{"compound": "MgYAlPb2", "space_group": "P3m1", "method": "GGA-PBEsol", "bulk elastic modulus [GPa]": 52}
{"compound": "GaAlB2N4", "space_group": "R3m", "method": "PET-OMAD-S (machine-learned potential)", "V/N [Å³ per atom]": 8.3}
{"compound": "HgSiTe", "space_group": "Pmn2_1", "method": "GGA-PBEsol", "calculated electronic band gap [eV]": 0.00}
{"compound": "NaCl-type GaN", "system": "under biaxial strain of +4.5% in the (110) plane, other dimensions fixed", "method": "r2SCAN+D4", "E(ε) − E(0) [meV atom⁻¹]": 66.23, "half-trace of the in-plane stress tensor (compression negative) [GPa]": 22.86}
{"compound": "Mg4AuTl", "space_group": "I422", "method": "GGA-PBEsol", "frequency of the lowest Γ-point optical mode (negative values denote imaginary frequencies) [1/cm]": 49.23}
{"compound": "chalcopyrite LiInSe2", "space_group": "I-42d", "method": "r2SCAN+D3(BJ)-ATM", "frequency of the lowest Γ-point optical mode (negative values denote imaginary frequencies) [1/cm]": 63.91, "mean high-frequency relative permittivity": 5.364, "zero-frequency electronic refractive index (directional average)": 2.316, "signed birefringence (nε − nω)": 0.071, "measured": "LiInSe2 (Pna21): refractive index 2.4331 (single crystal, at 650 nm, middle principal value, as-grown crystal, n_Y)"}
{"compound": "MoPt4", "space_group": "I4/m", "method": "PET-OMat-S (machine-learned potential)", "single-crystal elastic constant C44 [GPa]": 136.7, "Poisson's ratio (Voigt–Reuss–Hill average)": 0.328, "aggregate compressional wave velocity VP [km/s]": 4.560, "speed of sound (shear waves, polycrystal) [km/s]": 2.307, "θD^el [K]": 309.1}
{"compound": "Gd3ScO", "space_group": "Pm-3m", "method": "GGA-PBEsol", "remark": "not the ground state", "V/N [Å³ per atom]": 22.5}
{"compound": "HgPSeS2", "space_group": "C2/m", "method": "HSE06+D3", "V/N [Å³ per atom]": 24.3}
{"compound": "In4AlN2As3", "space_group": "R3m", "method": "r²SCAN", "frequency of the lowest Γ-point optical mode (negative values denote imaginary frequencies) [1/cm]": -30.98}
{"compound": "Ti2PtAl3", "space_group": "P3m1", "method": "GGA-PBEsol", "frequency of the lowest Γ-point optical mode (negative values denote imaginary frequencies) [1/cm]": 55.59}
{"compound": "Ag2GaBS4", "space_group": "I-4", "method": "mBEEF", "enthalpy of formation [eV/atom]": -0.45}
{"compound": "TaSnSSe3", "space_group": "P3m1", "method": "BEEF-vdW", "enthalpy of formation [eV/atom]": -0.54}
{"compound": "AlB2-type CrB2", "system": "+0.75% biaxial strain parallel to (11-20)", "method": "r²SCAN", "V/N [Å³ per atom]": 7.9, "measured": "unstrained CrB2 (P6/mmm): volume 7.82 Å³/atom (diffraction)"}
{"compound": "Th2NBiO", "space_group": "P3m1", "method": "GGA-PBEsol", "average DOS within approximately ±0.2 eV of the Fermi level [states/eV per atom]": 0.297, "isotropic shear modulus μ (Hill approximation) [GPa]": 53.25, "Hill-averaged Young's modulus [GPa]": 138.4, "single-crystal elastic constant C11 [GPa]": 175.9, "single-crystal elastic constant C12 [GPa]": 89.18, "single-crystal elastic constant C13 [GPa]": 82.75}
{"compound": "TaNbP2", "space_group": "Pmm2", "system": "+1.5% biaxial strain in the (010) plane, other dimensions held", "method": "PET-OMat-S (machine-learned potential)", "frequency of the lowest Γ-point optical mode (negative values denote imaginary frequencies) [1/cm]": 78.10}
{"compound": "K2CdO2", "space_group": "I4/mmm", "method": "PET-OMat-S (machine-learned potential)", "V/N [Å³ per atom]": 22.5, "measured": "K2CdO2 (Pbcn): volume 19.20 Å³/atom (diffraction)"}
{"compound": "MgAu2Sn", "space_group": "P4/mmm", "method": "LDA", "average DOS within approximately ±0.2 eV of the Fermi level [states/eV per atom]": 0.311}
{"compound": "AgAlB4", "space_group": "Immm", "method": "SevenNet-l3i5 (machine-learned potential)", "frequency of the lowest Γ-point optical mode (negative values denote imaginary frequencies) [1/cm]": -266.1}
{"compound": "KMg4Sb3", "space_group": "P4/mmm", "method": "AM05", "electron effective mass [mₑ]": 0.37}
{"compound": "SiSSe", "space_group": "Cmmm", "method": "r2SCAN+D3(BJ)", "unit-cell parameter a [Å]": 8.536, "cell parameter along the b axis [Å]": 9.929, "cell length c [Å]": 3.505, "volumetric mass density [g/cm^3]": 3.111, "mean NN distance [Å]": 2.183, "average distance from Si to its 4 nearest neighbors [Å]": 2.209, "measured": "SiSSe (phase not stated): density 2.63 g/cm³ (orthorhombic, shock-synthesised)"}
{"compound": "Cd2HgSeTe2", "space_group": "Cm", "system": "+3.38% shear deformation between [001] and [010]", "method": "HSE06", "calculated Eg (direct) [eV]": 0.808, "E(ε) − E(0) [meV atom⁻¹]": 2.607, "shear component of the stress tensor [GPa]": 0.745}
{"compound": "VB", "space_group": "Pnma", "method": "GGA-PBEsol", "frequency of the lowest Γ-point optical mode (negative values denote imaginary frequencies) [1/cm]": 274.7}
{"compound": "Hg5S2Se3", "space_group": "I-4m2", "method": "r²SCAN", "frequency of the lowest Γ-point optical mode (negative values denote imaginary frequencies) [1/cm]": 13.33}
{"compound": "GeZr4S3Se7", "space_group": "P3m1", "method": "HSE12s", "calculated electronic band gap [eV]": 0.28}
{"compound": "Ga4PN2Sb", "space_group": "R3m", "method": "PET-OMAD-S (machine-learned potential)", "single-crystal elastic constant C11 [GPa]": 127.7, "single-crystal elastic constant C12 [GPa]": 70.56, "single-crystal elastic constant C13 [GPa]": 36.12, "single-crystal elastic constant C33 [GPa]": 143.9, "single-crystal elastic constant C44 [GPa]": -18.63}
{"compound": "Li2MgHgF6", "space_group": "R3", "method": "HSE06", "remark": "doubtful", "hole effective mass (harmonic mean over directions) [mₑ]": 3.488}
{"compound": "BaHOCl", "space_group": "P6_3mc", "method": "GGA-PBEsol", "enthalpy of formation [eV/atom]": -2.18, "measured": "BaCl2Ba(OH)2 (phase not stated): formation enthalpy -1824.4 kJ/mol (298 K)"}
{"compound": "Mo3Rh2Pt", "space_group": "P-6m2", "method": "r²SCAN", "remark": "without LO-TO splitting", "highest phonon wavenumber at q = 0 (without LO–TO splitting) [1/cm]": 207}
{"compound": "MoN2F4", "space_group": "P-1", "system": "+0.8% [100] uniaxial strain", "method": "rMS-RPBEl", "maximum local spin moment [μ_B]": 1.744}
{"compound": "Ti2Ge5C7", "space_group": "R3m", "system": "+1.2% biaxial strain parallel to (0001)", "method": "GFN1-xTB (tight binding)", "E(ε) − E(0) [meV atom⁻¹]": 3.645, "half-trace of the in-plane stress tensor (compression negative) [GPa]": 3.927}
{"compound": "HfMo3S5Te3", "space_group": "P3m1", "method": "rVV10", "enthalpy of formation [eV/atom]": -0.70}